As measured, CeB4 (P4/mbm) has a volume of 10.64 Å³/atom (diffraction). GGA-PBEsol gives CeB4 (P4/mbm) a volume of 10.3 Å³ per atom. r²SCAN+rVV10 gives trigonal sulfur hexafluoride (P-3m1) an energy of formation of -1.96 eV per atom. HSE predicts that ZnGa2SnN4 (I-42m) has a calculated band gap of 1.90 eV. r²SCAN+rVV10 gives hexagonal Ba<sub>4</sub>PdSe<sub>3</sub> (P-6m2) a shear modulus of 20 GPa and a Young's modulus of 50 GPa.